Compound; Space group; Case; Method; Remark; Result; experiment
Eu3La3Ga2O10; Fmm2; -; HSE06; -; largest spin moment on one atom 6.654 μB; -
Fe3Na4O6; C2/m, No. 12; -; PBE+U; -; largest spin moment on one atom 3.670 μB; -
NiBiSr2O5; Ima2, No. 46; -; r2SCAN; -; largest spin moment on one atom 1.630 μB; -
ordered VTa0.5Nb0.5O4; C222, No. 21; (001) biaxial strain, ε = -3%; PBE; -; "largest spin moment on one atom 1.730 μB; energy relative to the unstrained cell 13.54 meV/atom; mean in-plane stress, positive in tension -5.380 GPa"; -
ZrVCl6; Fm-3m; on the lattice of ZrTaCl6; r2SCAN; -; largest spin moment on one atom 2.542 μB; -
MnMgC2O6; R-3, No. 148; -; r2SCAN; -; largest spin moment on one atom 4.600 μB; -
Eu3BaF4Cl4; P4mm, No. 99; -; PBE+U; -; largest spin moment on one atom 6.740 μB; -
Rb4CdMn3F12; Cmmm; -; PBE+U; -; largest spin moment on one atom 4.670 μB; -
Fe2TiO5; Cmcm; +1.5% biaxial strain in the (100) plane; PBEsol; -; "largest spin moment on one atom 3.828 μB; energy relative to the unstrained cell 2.947 meV/atom; mean in-plane stress, positive in tension 2.936 GPa"; -
VCuBaF6; P-31c, No. 163; -; r2SCAN; -; largest spin moment on one atom 2.000 μB; -
FeRbF4; P4/mmm, No. 123; (001) biaxial strain, ε = +3%; PBEsol+U; -; largest spin moment on one atom 4.385 μB; -
Cr2SbO5; I4_1/amd, No. 141; -; r2SCAN; -; largest spin moment on one atom 3.130 μB; -
VLiF3; R-3, No. 148; (0001) biaxial strain, ε = -1%; WC; -; largest spin moment on one atom 2.198 μB; -
GaIn4AuEu; Pnma, No. 62; -; PBE+U; -; largest spin moment on one atom 6.750 μB; -
AgMnCrF6; P321; -; PBE+U; -; largest spin moment on one atom 4.670 μB; -
NiLiGe2O6; C222, No. 21; -; r2SCAN; -; largest spin moment on one atom 1.990 μB; -
CoCr3Mg2O8; C2/m, No. 12; -; r2SCAN; -; largest spin moment on one atom 2.870 μB; -
Ni2Sc2N3Cl3; P-6m2, No. 187; -; revPBE; -; largest spin moment on one atom 1.177 μB; -
MnFeF4; Cmmm, No. 65; -; PBE; -; largest spin moment on one atom 4.140 μB; -
V3CuP4O16; Pm; -; PBE+U; -; largest spin moment on one atom 1.910 μB; -
Ag2MnF5; C2/c; -; r2SCAN; -; largest spin moment on one atom 3.770 μB; -
MnS; I-4m2, No. 119; (001) biaxial strain, ε = +2%; HSE06; -; largest spin moment on one atom 4.389 μB; unstrained MnS (α, Fm-3m): ordered moment = 5 μB (for Mn, low temperature, neutron diffraction)
RuLaBa2O6; R-3, No. 148; at p = 2.5 GPa; PBEsol; -; largest spin moment on one atom 1.879 μB; RuLaBa2O6 (P-1) at ambient pressure: ordered moment = 1.96 μB (powder, for Ru, neutron diffraction)
GdLaO3; P3m1, No. 156; (0001) biaxial strain, ε = -2%; PBE; -; "largest spin moment on one atom 6.772 μB; energy relative to the unstrained cell 10.22 meV/atom; mean in-plane stress, positive in tension -5.229 GPa"; -
FeLiS2; C2/m, No. 12; -; rSCAN; -; largest spin moment on one atom 1.126 μB; -
CoAg2Li4O4; P4_2/nmc, No. 137; -; r2SCAN; -; largest spin moment on one atom 2.600 μB; -
rock-salt VO; -; -; PBEsol+U; -; largest spin moment on one atom 2.398 μB; -
Co9LaSi4; I4/mcm, No. 140; -; PBE; -; largest spin moment on one atom 0.940 μB; -
FePO4; Cmcm, No. 63; (001)-layered antiferromagnetic order; LDA+U; -; largest spin moment on one atom 4.201 μB; FePO4 (Pnma): ordered moment = 4.15 μB (for Fe, at 2 K, by neutron diffraction, on a powder)
Ni3TeO6; R3, No. 146; -; HSEsol; not the ground state; largest spin moment on one atom 1.709 μB; ordered moment = 1.93 μB (for Ni, taken as equal on the three Ni sites, at 1.5 K, by neutron diffraction, on a powder)
cubic K2ReBr6; Fm-3m; -1% biaxial strain in the (111) plane; PBE; not the ground state; "largest spin moment on one atom 1.932 μB; energy relative to the unstrained cell 0.483 meV/atom; mean in-plane stress, positive in tension -0.233 GPa"; -
FeBi2LaO6; R3, No. 146; -; rSCAN; -; largest spin moment on one atom 4.075 μB; -